Simulation summary

Compound	Symmetry	Theory	Atomic volume [Å^3/atom]	measured
LiMgH3	Pnma	DFT-r2SCAN	9.2	-
SnI4	P-43m, #215	rev-vdW-DF2	44.9	SnI4 (Pa-3): volume = 46.07 Å³/atom (diffraction)
BiRhTe	P3m1, #156	r2SCAN+rVV10	24.4	-
K2CrO4	Pnma, #62	r2SCAN+rVV10	16.0	volume = 16.84 Å³/atom (diffraction)
PbIn2Te4	I-4, #82	DFT-r2SCAN	40.3	-
LiAgBi	P63/mmc, #194	DFT-r2SCAN	22.2	-
KSrPd2H4	P4/mmm, #123	DFT-r2SCAN	14.1	-
AlSiCN	P3m1	r2SCAN+D4	10.3	-
Li4La7Sb5O24	R3, #146	DFT-r2SCAN	12.8	-
Cu3TeS3Br	R3m, #160	DFT-HSE06	21.1	-
LiCuS	Cmme, #67	DFT-HSE06	17.3	-
Sr3SnSe2S2	Fmm2, #42	DFT-r2SCAN	28.8	-
Ho3In	Pm-3m, #221	DFT-r2SCAN	27.8	-
Sc2TcAg2	P4/mmm	DFT-r2SCAN	18.1	-
LiGe2S	P-3m1, #164	DFT-HSE06	20.7	-
RbTlPb2F6	Amm2, #38	DFT-r2SCAN	20.7	-
CsGeBr2Cl	Cmcm, #63	r2SCAN+rVV10	32.0	-
NiCu2Zn	P4/mmm, #123	DFT-r2SCAN	11.5	volume = 12.01 Å³/atom (diffraction)
RhPdBe2	Cmcm, #63	DFT-r2SCAN	10.8	-
LiTi2N3	Cmcm	DFT-r2SCAN	11.1	-
AlPBr4Cl4	F-43m	r2SCAN+D4	32.9	-
Y4NiCu3Si4	P63/mmc	DFT-r2SCAN	18.5	-
NaBeSnF7	P21/c	r2SCAN+rVV10	16.3	-
beta-Ag2CdI4	I-4, #82	r2SCAN+rVV10	36.4	-
Tl2Te3	Cmcm, #63	DFT-r2SCAN	37.3	Tl2Te3 (Cc): volume = 32.91 Å³/atom (diffraction)
GdBiS3	R3c, #161	r2SCAN+rVV10	26.6	-
YHCl	R-3m, #166	r2SCAN+rVV10	18.4	-
ZnSi(BO3)2	R-3, #148	DFT-HSE06	8.2	-
WTeSe	Pnma	DFT-r2SCAN	24.9	-
MoAlSi	P3212	DFT-r2SCAN	14.2	-
InSb5	Immm, #71	r2SCAN+rVV10	28.6	-
Hg4Sc2O5	C2/m, #12	DFT-r2SCAN	16.6	-